First-principles data

At the PET-OMat-S (machine-learned potential) level, Sc8Si4Te3Se in R-3m shows a K_0 of 68 GPa.
At the GGA-PBEsol level, the point defect Se_C (next to 6 Cr) in GaCrTaC in P-3m1 (1 in 8) shows a substitutional energy of 2.08 eV.
At the vdW-DF-cx level, the (001) surface of NbO2 in P21/c (5.1 Å film) shows a theoretical bandgap energy of 0.74 eV. As measured, bulk NbO2 (I41/a) has a band gap of 0.88 eV.
At the mTASK level, the point defect Sb_Te in Cs2TeO3 (cesium tellurite) in P3 (1 in 6) shows a total spin moment per cell of 0.999 μB and a max. atomic spin moment m_s of 0.210 μB.
According to r2SCAN+SOC, the point defect Pt_Si in Y5Si3 in P6_3/mcm (1 in 12) has a D(E) averaged from about 0.4 eV below to about 0.4 eV above E_F of 0.618 states/eV per atom.
According to HSE, the point defect Co_Sn in rock-salt tin monoselenide in Fm-3m (6.25% Co) (remark: doubtful) has a theoretical largest energy gap near the Fermi level of 1.188 eV, a theoretical E_LUMO − E_HOMO of 1.188 eV and a total spin moment per cell of 3 μB. As measured, undoped SnSe (orthorhombic Pnma layered) has a band gap of 0.86 eV (300 K, earlier reports).
According to HSE, the point defect Cd_Si in alpha-diplatinum silicide (1 in 8) (remark: doubtful: the cell's symmetry or starting geometry may have kept it from a lower structure) has a D(E) averaged from about 0.4 eV below to about 0.4 eV above E_F of 0.274 states/eV per atom.
At the GGA-PBEsol level, CrRh3 in Pm-3m shows a total spin moment per cell of 4.573 μB and a max. atomic spin moment m_s of 1.679 μB.
At the DFT-LDA level, the point defect Ag_Cd in Cd2MgO3 in Cmc2_1 (1 in 12) shows a theoretical largest energy gap near the Fermi level of 0.277 eV and a theoretical E_LUMO − E_HOMO of 0.277 eV.
At the GGA-PBEsol level, TiIr2Ga in P4/mmm shows a D(E) averaged from about 0.4 eV below to about 0.4 eV above E_F of 0.530 states/eV per atom.
At the MACE-MPA-0 (machine-learned potential) level, Ir6Hf2B in Fm-3m shows a volume per atom of 14.7 Å^3/atom.
According to HSE, IrBiS in Pca21 (remark: doubtful: it includes the strain energy of another functional's geometry) has a heat of formation of -0.39 eV atom⁻¹.
At the vdW-DF3-opt2 level, the point defect W_Mo in CoRhMo2 in P4/mmm (1 in 16) (remark: doubtful: it includes the strain energy of another functional's geometry) shows a substitutional energy of 0.03 eV.
According to r²SCAN, a Ru2MnAs(110) slab in Fm-3m (6.3 Å film) has an E_vac − E_F of 4.40 eV.
According to rVV10, a neutral S vacancy (next to 3 Mo) in ZrMoS2Te2 in P3m1 (24-atom cell) has a D(E) averaged from about 0.4 eV below to about 0.4 eV above E_F of 0.625 states/eV per atom.
According to PET-OMAD-S (machine-learned potential), the point defect V_Hf^0 in TiHf2Mg2 in I4/mmm (25-atom cell, from the pure elements) has a ΔE_f of 2.05 eV.